DFT results

With SevenNet-l3i5+D3(BJ) (machine-learned potential), we obtain for InAsO4 (C2221) a lowest optical-branch frequency at the BZ center (negative for an imaginary mode) of 45.94 cm⁻¹. With SCAN, we obtain for LaZrAgN (Cmcm) (+2% biaxial strain in the (100) plane) a mean density of states in a window of roughly ±0.2 eV centred on E_F of 0.517 states/eV per atom. Calculations on Mn2CoPtNi2 (P4mm) with PBEsol yield an elastic stiffness constant C11 of 205.0 GPa, an elastic stiffness constant C12 of 183.2 GPa, an elastic stiffness constant C13 of 149.9 GPa, an elastic stiffness constant C33 of 197.2 GPa, an elastic stiffness constant C44 of 118.5 GPa and a polycrystalline Poisson's ratio ν (Hill average) of 0.353. Calculations on CaAlGe (P-6m2) with r2SCAN yield a mean density of states in a window of roughly ±0.2 eV centred on E_F of 0.331 states/eV per atom and an average Fermi velocity of 6.941 10⁵ m/s. Calculations on HfTa3C3Si (R3m) with PBEsol yield an atomic volume of 13 A^3/atom. Calculations on Ge5C3 (P-4m2) with HSE06 yield a theoretical energy gap of 0.0 eV. With HSE06, we obtain for In2Ga3Al3As8 (indium gallium aluminum arsenide) (P3m1, No. 156) (-2.4% biaxial (10-10) strain at constant perpendicular cell length) a theoretical minimum direct band gap of 1.191 eV. Calculations on intermetallic RuCu3Al8 (C222, No. 21) (biaxial ε_∥ = +3.6%, (010) plane) with PBEsol yield an atomic volume of 15 A^3/atom. With HSE06, we obtain for intermetallic TiZn2Al5 (C2/m, No. 12) a mean density of states in a window of roughly ±0.2 eV centred on E_F of 0.244 states/eV per atom. Calculations on Ag7Ni (C2/m) with r2SCAN yield a bulk modulus B_0 of 112 GPa. With BEEF-vdW, we obtain for intermetallic FeCoAl2 (I4/mmm, No. 139) a mean density of states in a window of roughly ±0.4 eV centred on E_F of 0.990 states/eV per atom. Calculations on FeHg2Al3Ga3 (P-62m) with LDA (remark: doubtful: it includes the strain energy of another functional's geometry) yield an enthalpy of formation of -0.1 eV/atom. In experiments on unstrained HgO (Pnma), the volume is 16.07 Å³/atom (diffraction). With HSE06+D3, we obtain for montroydite (HgO) (biaxial ε_∥ = -2.4%, (010) plane) an atomic volume of 17 A^3/atom. Calculations on Cd3FeGe2O8 (Pmc21, No. 26) with PBE+U yield an a-axis lattice constant of 6.578 Å, a b lattice parameter of 5.251 Å and a c of 11.13 Å. Calculations on intermetallic Ni5AuIn9 (P31m, No. 157) with HSE12s yield an atomic volume of 18 A^3/atom. Calculations on InGa2BP4 (P-42m, No. 111) with r2SCAN yield an atomic volume of 19 A^3/atom. Experiment gives AsSe (amorphous) at ambient pressure an optical gap of 2.0 eV (approximate). With r2SCAN+D3(BJ), we obtain for AsSe (P21/c, No. 14) (pressurized to 6 GPa) a theoretical energy gap of 0.7 eV. With SevenNet-l3i5 (machine-learned potential), we obtain for NbAs (niobium arsenide) (I41md, No. 109) (same cell size and shape as NbP) a VRH shear modulus G of 81.60 GPa, an E_VRH of 223.4 GPa, an elastic stiffness constant C11 of 389.8 GPa, an elastic stiffness constant C12 of 278.8 GPa, an elastic stiffness constant C13 of 242.7 GPa and an elastic stiffness constant C33 of 301.9 GPa. With PET-OMat-S (machine-learned potential), we obtain for CrPt4PdP (chromium platinum palladium phosphide) (P4/mmm, No. 123) a bulk modulus B_0 of 185 GPa. With TPSS, we obtain for SnPtS3Te (P3m1, No. 156) (+1.6% axial strain along [11-20] at fixed cross-section) a mean density of states in a window of roughly ±0.2 eV centred on E_F of 0.230 states/eV per atom. Calculations on CdHg4SeTe4 (Imm2, No. 44) with Stillinger-Weber (force field) (remark: without LO-TO splitting) yield a maximum zone-center phonon frequency (no LO-TO splitting) of 201 cm⁻¹. Calculations on Ga3AlAsSb3 (R3m) (on the lattice of Ga3AlPSb3) with HSE06 yield a theoretical energy gap of 0.2 eV. Calculations on MoPdNi2Ge2 (molybdenum palladium nickel germanide) (P4mm, No. 99) with PBEsol yield a mean density of states in a window of roughly ±0.2 eV centred on E_F of 0.854 states/eV per atom. Calculations on Zn4S2SeTe (Pm, No. 6) with r2SCAN yield an enthalpy of formation of -0.8 eV/atom. With PBEsol, we obtain for RaSrCaFeS6 (F-43m, No. 216) (ferromagnetic (001) planes stacked antiferromagnetically) an atomic volume of 23 A^3/atom. With r2SCAN, we obtain for Zr2SiGeO8 (I-4m2) a bulk modulus B_0 of 219 GPa. Calculations on Co2Ni3Si10 (cobalt nickel silicide) (Immm, No. 71) (biaxial ε_∥ = +2.4%, (001) plane) with LDA yield a mean density of states in a window of roughly ±0.4 eV centred on E_F of 0.203 states/eV per atom. Calculations on Zr2SnB (zirconium tin boride) (R-3m, No. 166) with HISS yield a mean density of states in a window of roughly ±0.2 eV centred on E_F of 0.216 states/eV per atom. With PBEsol, we obtain for intermetallic Nb3Ta2W3 (Immm, No. 71) a θ_D from elastic constants of 283.7 K. Calculations on B2 TiRu ([110], [001] shear strain component = +6.75%) with AM05 yield a reflectivity R(λ = 589 nm) of 61.00 %, a RI at 589 nm of 5.618, an Im(ñ) at 589 nm of 3.718, a RI at 193 nm of 0.869 and an Im(ñ) at 193 nm of 2.885. Calculations on ordered In0.875Al0.125Sb (Pmm2, No. 25) (uniaxially strained by -4.5% along [001]) with r2SCAN (remark: doubtful: the cells may differ in a second way, such as a distortion that only some of them made, so their differences needn't come from the stated change) yield an atomic volume of 27 A^3/atom. With PET-MAD-S 1.6 (machine-learned potential), we obtain for WPSe5 (C2/c, No. 15) a lowest optical-branch frequency at the BZ center (negative for an imaginary mode) of 51.49 cm⁻¹.